In the lab, NaNbO3 (Pbcm) shows a band gap of 3.78 eV (295 K, spectroscopic ellipsometry). We ran HSE06 on NaNbO3 [R3c] and found that its calculated E_gap is 4.37 eV.
Experimentally, LiGe2N3 (Cmc21) has a band gap of 4.16 eV. When LiGe2N3 [Cc] is calculated with DD-RSH-CAM with spin-orbit coupling, the calculated E_gap is 4.23 eV.
We ran HSE06 on NaLiTiO3 [C2/c] and found that its calculated E_gap is 5.28 eV.
We ran r²SCANh on BiTh2ON [Cmme] and found that its calculated E_gap is 1.10 eV.
Measurements on LuAgMo2O8 (scheelite-type, I41/a) find a band gap of 3.08 eV. We ran r²SCANh on LuAgMo2O8 [I-4] and found that its calculated E_gap is 3.06 eV.
We ran HSEsol on pyrite-type MgTe2 [Pa-3] and found that its calculated E_gap is 1.79 eV.
When lanthanum titanium oxynitride [I212121] is calculated with HSE06, the calculated E_gap is 2.32 eV.
We ran evGW0 on CsK2Bi [Fm-3m] and found that its calculated E_gap is 1.39 eV.
When Mg4CdTe5 [I-4] is calculated with HSEsol, the calculated E_gap is 2.89 eV.
When Hf8Fe11Co4Zn [Pmm2] is calculated with r²SCAN, the calculated E_gap is 0.00 eV.
We ran r²SCAN on lithium orthoantimonate [I4/mmm] and found that its calculated E_gap is 2.66 eV.
When Mg5Al2Po3Se5 [Cm] is calculated with HSE06, the calculated E_gap is 2.48 eV.